DFT results

Experiment gives CuSc (Pm-3m) a volume of 17.26 Å³/atom (diffraction).
Task: estimate the PET-MAD-S 1.6 (machine-learned potential) result for orthorhombic CuSc in Cmcm.
Answer: mean atomic volume 18 A^3/atom

Q: What does MACE-MPA-0 (machine-learned potential) give for trigonal BInNP in P3m1?
A: The mean atomic volume is 14 A^3/atom.

Q: What does PBEsol+D3(BJ) give for rhombohedral ordered In0.5Ga0.5Se in R3m?
A: The mean atomic volume is 25 A^3/atom.

Task: estimate the PET-OMAD-S (machine-learned potential) result for tetragonal Al2Co2Ti in I4mm (-1% uniaxial strain along [100]).
Answer: mean atomic volume 12 A^3/atom

Q: What does DFT-PBE give for TiTaO4 in I-4m2 (+2% uniaxial strain along [100])?
A: The mean atomic volume is 13 A^3/atom.

Q: What does DFT-PBEsol give for MnZnAl4Te8 in C2 (+0.5% biaxial strain in the (001) plane)?
A: The mean atomic volume is 30 A^3/atom.

Q: What does DFT-PBE give for Li2NiMn3O8 in R-3m (-0.5% biaxial strain in the (0001) plane) (remark: not the ground state)?
A: The mean atomic volume is 10 A^3/atom.

Q: What does GFN1-xTB (tight binding) give for AlB5N6 in Amm2 (at 4.5 GPa)?
A: The mean atomic volume is 9 A^3/atom.